Benchmark for YNi(SO4)(OH)3 (Pnma)

Volume. Calculations give 10 Å³/atom with r2SCAN+U. In the lab it is 10.02 Å³/atom (293 K, diffraction).